Calculated properties

At the BEEF-vdW level, Y4HfZrAs5P (Cm) (remark: doubtful: it includes the strain energy of another functional's geometry) shows a ΔE_f of -1.38 eV per atom. Measurements on undoped Sb2SeTe2 (R-3m) find a band gap of 0.34 eV (296 K, optical transmission). At the HSE06+D3 level, an arsenic substitutional on antimony (AsSb) in tetradymite-type Sb2SeTe2 (R-3m) (7.14% As doping) shows a calculated largest gap near E_F of 0.344 eV and a calculated energy gap between occupied and unoccupied states of 0.344 eV. At the LDA level, Ti2CSi (P63/mmc) shows an electronic DOS in a window of about ±0.4 eV centered on the Fermi energy of 0.362 states/eV per atom. At the PBEsol+D3 level, an isolated sheet of In4Al3GaS6Se2 shows a m_e* of 0.28 m0. According to r²SCAN+SOC, a selenium substitutional on tellurium (SeTe) in Sc5SbTe4 (I4/m) (1 of 12 replaced) (remark: doubtful: it includes the strain energy of another functional's geometry) has a substitution energy of -1.04 eV. In experiments on SnO (P4/nmm), the electron affinity is 3.8 eV (printed film about 4 nm thick, UPS). At the r²SCAN+D3(BJ)-ATM level, the (010) surface of SnO (tin monoxide) (P212121) (slab thickness = 10.9 Å) shows an electron affinity of 3.69 eV. According to r²SCAN+D3(BJ), an isolated sheet of Sc2Bi2Sb2Te9 (Cm) (1 ML) has a valence band maximum below the vacuum level of 5.29 eV. At the SCAN0 level, a neutral missing manganese atom (VMn) (site 1 of 2) in ZnMn2SnO6 (R3) (cell size N_atoms = 40) shows a calculated energy gap between occupied and unoccupied states of 0.000 eV, a net spin magnetic moment per cell of 25 Bohr magnetons and a largest local spin magnetic moment μ_spin of 4.291 Bohr magnetons. According to r²SCAN+D3(BJ), Ru3RhAl4 (I4/mmm) has a ΔE_f of -0.87 eV per atom. At the PET-OMat-S+D3(BJ) (machine-learned potential) level, SnPt3S4Se4 (P-3m1) (remark: doubtful: it relaxed to a cell whose proportions differ from the given one's by over 8%) shows a C44 of 30.13 GPa and a ν_H of 0.235. According to HSE, the (010) surface of CsBeBr3 (Cmc21) (slab thickness = 7.1 Å) has an electron affinity of 1.31 eV. At the GGA-PBEsol level, a neutral missing tin atom (VSn) (site 4 of 8) in Au3Cu4InSn8 (P3m1) (relative to the pure elements, supercell of 48 atoms) shows a ΔE_f of 1.70 eV. According to HSE12s, the (001) surface of TaIr (Pmma) (slab thickness = 14.4 Å) has a calculated electronic band gap of 0.00 eV. According to rVV10, an yttrium substitutional on tellurium (YTe) (3-fold site) in beta-arsenic telluride (R-3m) (1 of 21 replaced) has a substitution energy of -1.50 eV. According to MGGAC, the (100) surface of SrNiSi3 (I4mm) (slab thickness = 6.2 Å) (remark: doubtful) has an electronic DOS in a window of about ±0.2 eV centered on the Fermi energy of 0.491 states/eV per atom. At the GGA-PBEsol level, the (100) surface of PrMn2Ge2 (I4/mmm) (3.9 Å film) shows a mean distance to the closest neighbouring atom of 2.520 Å, a vertical distance between the film's topmost and bottommost nuclei of 2.554 Å and a shortest interatomic distance of 2.394 Å.